Relaxed structures from a DFT study of interstitial Ar in As2Te3 (C2/m)

They can include metastable forms and reference structures, such as a clean host or a free molecule. Learned potentials proposed many of the starting structures, and made any amorphous part.

A periodic cell (1 Ar, 20 As and 30 Te atoms), relaxed in DD-RSH-CAM:
51
Lattice="-0.8559 0 9.9521 7.3066 -10.0542 0.0239 7.3066 10.0542 0.0239" pbc="T T T"
Ar 7.943 -2.002 0.07
Te 5.237 -5.908 0.334
Te 5.238 1.885 0.331
Te 4.872 -2.013 0.546
Te 13.12 0.642 0.57
Te 5.81 5.393 0.555
As 10.624 -4.148 1.313
As 10.627 0.128 1.31
As 2.406 -2.016 1.41
As 2.699 1.955 1.427
As 10.008 4.072 1.456
Te 7.45 -7.865 2.942
Te 7.448 3.841 2.943
Te 7.655 -4.052 3.002
Te 7.656 0.033 3.008
Te 7.09 8.045 2.959
Te 3.405 -3.965 3.33
Te 3.41 -0.058 3.332
Te 11.143 2.095 3.478
Te 3.832 3.942 3.456
Te 11.117 -2.009 3.656
As 0.965 0.044 4.282
As 8.264 5.989 4.305
As 8.577 -2.012 4.432
As 8.743 -5.901 4.594
As 8.749 1.88 4.595
As 4.886 5.984 5.448
As 12.206 0.051 5.485
As 5.046 -5.999 5.598
As 5.046 1.977 5.596
As 5.114 -2.012 5.732
Te 2.601 -2.011 6.503
Te 9.859 -4.088 6.628
Te 9.866 0.066 6.628
Te 2.605 1.976 6.607
Te 9.91 4.057 6.631
Te 6.115 8.041 6.845
Te 6.079 -7.94 7.067
Te 6.081 3.919 7.062
Te 6.081 -3.998 7.209
Te 6.08 -0.022 7.205
As 10.828 2.188 8.442
As 3.527 3.845 8.421
As 3.429 -3.974 8.601
As 3.431 -0.049 8.598
Te 10.05 -2.011 9.303
As 5.323 8.044 9.438
Te 0.878 0.088 9.594
Te 8.183 5.939 9.619
Te 8.399 -5.884 9.71
Te 8.397 1.858 9.711

A periodic cell (1 Ar, 20 As and 30 Te atoms, charge -2), relaxed in DD-RSH-CAM:
51
Lattice="-0.8559 0 9.9521 7.3066 -10.0542 0.0239 7.3066 10.0542 0.0239" pbc="T T T"
Te 5.235 -5.842 0.357
Te 5.234 1.818 0.356
Te 5.807 5.367 0.541
Te 4.793 -2.014 0.557
Te 13.117 0.667 0.555
As 10.675 -4.062 1.396
As 10.676 0.043 1.391
As 2.272 -2.014 1.467
As 2.725 2.062 1.482
As 10.03 3.966 1.513
Te 7.482 -7.608 2.883
Te 7.481 3.582 2.889
Te 7.732 -4.036 2.961
Te 7.732 0.014 2.966
Te 7.113 8.046 3.03
Te 3.257 -4.003 3.356
Te 3.263 -0.022 3.357
Te 11.219 2.109 3.445
Te 3.906 3.923 3.417
Te 11.197 -2.011 3.599
As 0.782 0.268 4.207
As 8.082 5.769 4.23
As 8.687 -2.013 4.367
As 8.839 -5.829 4.579
As 8.843 1.805 4.586
As 4.968 -5.872 5.58
As 4.969 1.853 5.578
As 5.048 -2.011 5.694
As 12.561 0.273 5.705
As 5.243 5.763 5.672
Te 2.537 -2.012 6.486
Te 10.125 -4.102 6.627
Te 10.132 0.079 6.625
Te 2.526 1.969 6.589
Te 9.833 4.068 6.616
Te 6.194 8.041 6.954
Te 6.157 -7.714 7.086
Te 6.077 -0.054 7.149
Te 6.154 3.704 7.082
Te 6.074 -3.965 7.153
As 10.832 2.228 8.488
As 3.524 3.805 8.465
As 3.331 -3.927 8.631
As 3.33 -0.097 8.631
Te 10.106 -2.012 9.342
Te 0.839 0.122 9.601
Te 8.146 5.904 9.63
As 5.382 8.04 9.615
Te 8.438 -5.862 9.677
Te 8.44 1.835 9.671
Ar 7.075 -2.001 9.936

A periodic cell (20 As and 30 Te atoms), relaxed in DD-RSH-CAM:
50
Lattice="-0.8559 0 9.9521 7.3066 -10.0542 0.0239 7.3066 10.0542 0.0239" pbc="T T T"
Te 5.371 -6.02 0.314
Te 5.371 -2.023 0.314
Te 12.709 0.017 0.342
Te 5.403 1.994 0.319
Te 5.413 6.033 0.321
As 10.219 -4.022 1.441
As 2.867 -2.01 1.398
As 10.194 -0.008 1.429
As 2.888 2.016 1.406
As 10.173 4.019 1.422
Te 7.597 -8.03 2.835
Te 7.611 -4.023 2.837
Te 7.598 -0.016 2.835
Te 7.564 4.003 2.816
Te 7.564 8.059 2.816
Te 3.73 -4.023 3.36
Te 11.101 -2.008 3.395
Te 3.77 -0.001 3.356
Te 11.077 2.009 3.38
Te 3.794 4.017 3.371
As 8.653 -6.029 4.309
As 8.653 -2.018 4.309
As 1.329 0 4.274
As 8.636 2.007 4.298
As 8.583 6.031 4.28
As 5.103 -6.027 5.691
As 5.104 -2.016 5.691
As 12.427 0.003 5.727
As 5.122 2.009 5.703
As 5.175 6.033 5.721
Te 10.028 -4.022 6.64
Te 2.656 -2.007 6.606
Te 9.986 0 6.644
Te 2.681 2.011 6.62
Te 9.962 4.018 6.63
Te 6.158 -8.029 7.166
Te 6.145 -4.022 7.163
Te 6.159 -0.015 7.166
Te 6.194 4.004 7.185
Te 6.193 8.061 7.185
As 3.538 -4.022 8.56
As 10.889 -2.011 8.602
As 3.562 -0.007 8.571
As 10.869 2.017 8.595
As 3.584 4.02 8.579
Te 8.386 -6.022 9.686
Te 8.385 -2.025 9.686
Te 1.047 0.015 9.658
Te 8.353 1.993 9.682
Te 8.344 6.031 9.679
